Ta2BC in R-3m; r²SCAN; net magnetization 0.0 μB/atom
YAgIn2 in I4/mmm, (112) surface; r²SCAN; γ$_{surf}$ 1.0 J/m^2
Sn$_3$WO$_6$ in C2/c; r2SCAN+rVV10 with the gap of HSE06, with independent particles; largest principal value of the long-wavelength refractive index n$_∞$ 2.41; Wemple–DiDomenico oscillator energy 5.6 eV
LaY$_5$Cu$_4$ (201) surface in P4/m; r²SCAN; workfunction 3.2 eV
Sc$_2$V$_4$O$_9$ (11$\bar{2}$0) surface in P$\bar{3}$c1; r²SCAN; γ$_{surf}$ 1.5 J/m^2
Sc$_4$Cr$_2$O$_9$ in P$\bar{3}$c1; r²SCAN; volume 11 Å3/atom
wurtzite MgSe in P6$_3$mc; r²SCAN; theoretical Kane energy E$_P$ of the lowest direct interband transition 4.39 eV
LaPd$_8$Cu$_4$ (310) surface in I4/mmm; r²SCAN; γ$_{surf}$ 1.6 J/m^2
ZnAs in Pbca; evGW0; theoretical energy band gap 0.9 eV [experimental value: band gap 0.9 eV (diffuse reflectance)]
δ-SrSiO$_3$; r²SCAN; electronic contribution to the dielectric constant from r2SCAN 2.73
TaMn3Pd12 in P4/mmm, (113) surface; r²SCAN; γ$_{surf}$ 1.7 J/m^2
kesterite CZGS in I-4, No. 82, temperature: 600, bands: hse06, carriers: electrons, doping: 19; AMSET without the carriers' screening of phonons (r2SCAN's bands fitted to HSE06's, with spin-orbit coupling); AMSET thermopower at n = 10¹⁹ cm⁻³ and T = 600 K -213 μV/K; AMSET power factor at 600 K and optimal electron doping 7.7 μW/(cm K²); peak n-type thermoelectric power factor S²σ at 600 K along the most favorable axis, from AMSET 8.6 μW/(cm K²); ratio of the maximum n-type power factor along the best axis to the worst-axis power factor at the same carrier concentration (AMSET, 600 K) 1.5; peak n-type ZT at 600 K with an assumed lattice thermal conductivity 0.34
AgGe$_3$Te$_4$ in Pm; r²SCAN; phonon mean free path at 50% cumulative lattice thermal conductivity at 300 K (BTE, r2SCAN) 2.4 nm; four-phonon contribution to the total scattering rate of heat-carrying phonons at 300 K (BTE, r2SCAN) 19.9 %
schafarzikite-type MgSb$_2$O$_4$; r²SCAN; κ$_L$ along a at 300 K (BTE, r2SCAN) 3.58 W/(m·K); lattice thermal conductivity along the b axis at 300 K (BTE, r2SCAN) 3.58 W/(m·K); κ$_L$,c(300 K) from DFT (r2SCAN) + phonon BTE 6.24 W/(m·K); phonon mean free path at 50% cumulative lattice thermal conductivity at 300 K (BTE, r2SCAN) 29.8 nm; isotopically pure average lattice thermal conductivity at 300 K (r2SCAN, BTE) 4.54 W/(m·K); four-phonon contribution to the total scattering rate of heat-carrying phonons at 300 K (BTE, r2SCAN) 16.8 %
Ba$_3$Pd$_2$Au$_3$ in P$\bar{6}$2m; r²SCAN; calculated density 8.39 g cm⁻³; energy above the convex hull of competing phases 59 meV atom⁻¹; cohesive energy per atom 3.75 eV per atom; electronic density of states at the Fermi level N(E$_F$) 0.62 per eV per atom
Cd$_3$BeS$_4$ (100) surface in Pmn2$_1$; r2SCAN+rVV10; γ$_{surf}$ 0.6 J/m^2
Bi$_3$SbO$_7$ in P$\bar{1}$; r2SCAN's bands fitted to HSE06's (with spin-orbit coupling); HSE06+SOC band gap of the bands used 3.27 eV
pyrite-type PtSb2 in Pa-3; r²SCAN; B$_0$ 117 GPa
Sc2SiTe in I41/amd, temperature: 300, mass of: Te, mass: 28.1; Boltzmann equation in the hybrid HSE06, with Te's mass set to 28.1 (remark: without scattering by electrons; metallic, and in good metals electrons carry most of the heat; the lattice part leaves out scattering by electrons, so may be too high); b-axis lattice thermal conductivity κ$_{lat}$ at 300 K with mass substitution on one element (HSE06, phonon BTE) 16.97 W/(m·K); HSE06 phonon thermal conductivity in the c direction at 300 K from the Boltzmann transport equation with the mass of one atomic species changed 12.08 W/(m·K)
In$_2$GeS in I$\bar{4}$2d; r²SCAN; volume 28 Å3/atom
Ca$_2$La$_2$MgTi$_3$O$_{12}$ in P$\bar{1}$; r2SCAN+rVV10; modulus of rigidity 100 GPa; Young modulus 253 GPa
TiMoN$_2$ in Pmmn; HSE06; volume 9 Å3/atom
DyTl$_7$ in Fm$\bar{3}$m; r²SCAN; modulus of rigidity 12 GPa; Young modulus 34 GPa
γ-Ge3N4 in Fd-3m, (210) surface; r²SCAN; γ$_{surf}$ 2.2 J/m^2